DFT results

Within PBE+D3, rhombohedral Bi2Te3 (bismuth telluride) in No. 166 is found to have a volume per atom of 35 Å3/atom. Experiment gives it a volume of 33.95 Å³/atom (diffraction).
monoclinic GaScO3 in No. 12 was studied in MACE-MPA-0 (machine-learned potential), where its volume per atom equals 12 Å3/atom.
cubic KSb2 in No. 227 was studied in r2SCAN meta-GGA, where its volume per atom equals 32 Å3/atom.
Within GGA-PBE, tetragonal TiAl2BaO6 in No. 121 is found to have a volume per atom of 11 Å3/atom.
Within GGA-PBE, tetragonal AlTlNbAs2 in No. 115 is found to have a volume per atom of 25 Å3/atom.
Within PET-MAD-S 1.6 (machine-learned potential), TlSe-type TlInTe2 is found to have a volume per atom of 32 Å3/atom. In experiments on TlInTe2 (I4/mcm), the volume is 32.38 Å³/atom (diffraction).
Within MACE-MPA-0 (machine-learned potential), InGaNSb in P3m1 is found to have a volume per atom of 22 Å3/atom.
Within AM05, rhombohedral GaBAs2 in No. 160 is found to have a volume per atom of 18 Å3/atom.
Within PBE+D3(BJ), trigonal MoHfSe4 in No. 164 is found to have a volume per atom of 22 Å3/atom.
tetragonal ZnSbBiSe in No. 129 (pressure: 3 GPa) was studied in optB88-vdW, where its volume per atom equals 25 Å3/atom.
orthorhombic Ni4PtFeMn2 in No. 25 was studied in GGA-PBEsol, where its volume per atom equals 11 Å3/atom.
Within GGA-PBEsol, trigonal GaInN2 in No. 156 is found to have a volume per atom of 13 Å3/atom.
tetragonal HfTiO4 (hafnium titanate) in No. 115 (pressure: 6 GPa) was studied in r2SCAN meta-GGA, where its volume per atom equals 10 Å3/atom.
Within PBE+U, orthorhombic NbCoBa4O8 in No. 65 is found to have a volume per atom of 16 Å3/atom.
Within rVV10, SnZnSSe in Pmc21 is found to have a volume per atom of 27 Å3/atom.
Within rigid-ion Morse (force field), cubic strontium titanate (ε_biax = -1.5% in the (001) plane) is found to have a volume per atom of 12 Å3/atom. Experimentally, unstrained SrTiO3 (Pm-3m) has a volume of 11.91 Å³/atom (diffraction).
Within GGA-PBEsol, Li2InPTe in P4/mmm is found to have a volume per atom of 21 Å3/atom.
Zn4OSe3 in R3m was studied in MACE-MPA-0+D3(BJ) (machine-learned potential), where its volume per atom equals 20 Å3/atom.
Within GGA-PBE, tetragonal Sn3C2Ge in No. 119 is found to have a volume per atom of 21 Å3/atom.
double perovskite AgRb2SbBr6 was studied in GGA-PBEsol, where its volume per atom equals 34 Å3/atom.
Within r2SCAN meta-GGA, monoclinic Ti3NbO8 in No. 10 (ε_biax = +2% in the (010) plane) is found to have a volume per atom of 11 Å3/atom.
Within PBE+D3(BJ), trigonal GeSnS3Se in No. 156 is found to have a volume per atom of 22 Å3/atom.
tetragonal Ag2NaPS4 in No. 121 (-2.4% [001] uniaxial strain) was studied in DFT-LDA, where its volume per atom equals 21 Å3/atom.
trigonal CdSiAs2 (cadmium silicon arsenide) in No. 156 (pressure: 2 GPa) was studied in CHGNet 0.3.0 (machine-learned potential), where its volume per atom equals 24 Å3/atom.
Within GFN1-xTB (tight binding), Ge3Si7 in Imm2 (at 2 GPa) is found to have a volume per atom of 22 Å3/atom.
rhombohedral Zn2MgO3 in No. 146 (ε_biax = +2.4% in the (0001) plane) was studied in rigid-ion Morse (force field), where its volume per atom equals 12 Å3/atom.
CdSnAs2 in P-4m2 was studied in GGA-PBEsol, where its volume per atom equals 28 Å3/atom.
Within GGA-PBE, cubic ZrCu in No. 221 is found to have a volume per atom of 18 Å3/atom.
B2 AgMg in No. 221 was studied in PBE+D3(BJ), where its volume per atom equals 17 Å3/atom. Experiment gives AgMg (Pm-3m) a volume of 16.85 Å³/atom (diffraction).
monoclinic NbCu4Li3O8 in No. 12 (+1.2% [001] uniaxial strain) was studied in GGA-PBEsol, where its volume per atom equals 10 Å3/atom.
tetragonal Cs2NaYCl6 (cesium sodium yttrium chloride) in No. 139 was studied in PET-OMat-S (machine-learned potential), where its volume per atom equals 32 Å3/atom. In the lab, Cs2NaYCl6 (Fm-3m) shows a volume of 30.97 Å³/atom (diffraction).
Within SevenNet-l3i5 (machine-learned potential), trigonal MoWTa2P4 in No. 156 is found to have a volume per atom of 15 Å3/atom.